Computed values

Calculations on intermetallic BaAl$_{4}$ (space group I4/mmm, No. 139) (+0.75% isotropic strain within the (001) plane) with PBEsol yield a volume per atom of 23.1 Å^3/atom.
Calculations on C$_{16}$H$_{20}$Te$_{2}$ (space group P$\bar{1}$, No. 2) with r2SCAN+rVV10 yield a volume per atom of 10.1 Å^3/atom.
With r2SCAN, we obtain for intermetallic Ru$_{9}$Ni (space group P$\bar{6}$m2, No. 187) (-1.2% isotropic strain within the (0001) plane) a volume per atom of 13.1 Å^3/atom.
Calculations on C12F8N4S2 (space group C2/m) (at 3 GPa) with r2SCAN+D3(BJ) yield a volume per atom of 11.1 Å^3/atom.
Calculations on the lanthanum palladium aluminum silicide La$_{2}$Pd$_{4}$Al$_{3}$Si (space group P$\bar{4}$m2, No. 115) (+1.6% isotropic strain within the (100) plane) with r2SCAN+SOC yield a volume per atom of 19.7 Å^3/atom.
Calculations on the barium iron copper oxide Ba$_{2}$FeCuO$_{4}$ (space group C2/m, No. 12) (at 4.5 GPa) with HISS yield a volume per atom of 16.2 Å^3/atom.
With rev-vdW-DF2, we obtain for CdSn2S3 (space group I4/mmm) (I4/mmm order) a volume per atom of 23.4 Å^3/atom.
Calculations on AgF$_{6}$Sb (space group Fm$\bar{3}$m, No. 225) with SevenNet-l3i5 (machine-learned potential) yield a volume per atom of 21.2 Å^3/atom. Experimentally, AgF6Sb (Ia-3) has a volume of 14.93 Å³/atom (diffraction).
Calculations on ordered SnS$_{0.5}$Se$_{1.5}$ (space group C2/m, No. 12) (C2/m ordering, 46% unlike pairs) with r2SCAN+D3(BJ)-ATM yield a volume per atom of 32.5 Å^3/atom.
With r2SCAN, we obtain for intermetallic Ru$_{2}$Al$_{3}$ (space group I4/mmm, No. 139) (at 2.5 GPa) a volume per atom of 13.3 Å^3/atom.
With PBEsol, we obtain for K2PdO2 (space group Immm) a volume per atom of 15.9 Å^3/atom.
With PBEsol, we obtain for L12 Fe3Ga (space group Pm-3m) (-1.5% uniaxial strain along [111]) a volume per atom of 11.5 Å^3/atom. In experiments on unstrained Fe3Ga (Pm-3m), the volume is 12.45 Å³/atom (diffraction).
Calculations on intermetallic TiCr$_{2}$Pt$_{9}$ (space group P4/mmm, No. 123) with PBEsol yield a volume per atom of 14.6 Å^3/atom.
Calculations on the titanium gallium carbide Ti$_{3}$GaC (space group Pm$\bar{3}$m, No. 221) (+3% isotropic strain within the (001) plane) with vdW-DF yield a volume per atom of 15.7 Å^3/atom.
Calculations on intermetallic Ta$_{4}$Nb$_{3}$W (space group P4/mmm, No. 123) with PET-OMAD-S (machine-learned potential) yield a volume per atom of 17.3 Å^3/atom.
With HSE06, we obtain for HfMoZr4N6 (space group Pm) (-1.2% uniaxial strain along [001]) a volume per atom of 11.4 Å^3/atom.
With r2SCAN, we obtain for thortveitite-type In$_{2}$O$_{7}$Si$_{2}$ (-4.5% isotropic strain within the (010) plane) a volume per atom of 11.6 Å^3/atom. In experiments on unstrained In2O7Si2 (C2/m), the volume is 11.89 Å³/atom (300 K, diffraction).
Calculations on C2F6O (space group P21/m) with rev-vdW-DF2 yield a volume per atom of 12.2 Å^3/atom.
Calculations on FScSe (space group C2/m, No. 12) with vdW-DF-cx yield a volume per atom of 17.8 Å^3/atom.
With r2SCAN, we obtain for AlB2-type B$_{2}$Zr (uniaxially strained by -3% along [1$\bar{1}$00]) a volume per atom of 10.1 Å^3/atom. When unstrained B2Zr (P6/mmm) is measured, the volume is 10.18 Å³/atom (diffraction).
With LDA, we obtain for BGaP$_{2}$ (space group P3m1, No. 156) a volume per atom of 15.5 Å^3/atom.
With LDA, we obtain for CaFMgP (space group P4/nmm, No. 129) a volume per atom of 16.9 Å^3/atom.
With LDA, we obtain for ordered GaTe$_{0.5}$S$_{0.5}$ (space group P4/mmm, No. 123) a volume per atom of 20.9 Å^3/atom.
Calculations on Nb$_{2}$S$_{2}$Se$_{8}$Sn$_{3}$ (space group P3m1, No. 156) with rev-vdW-DF2 yield a volume per atom of 23.9 Å^3/atom.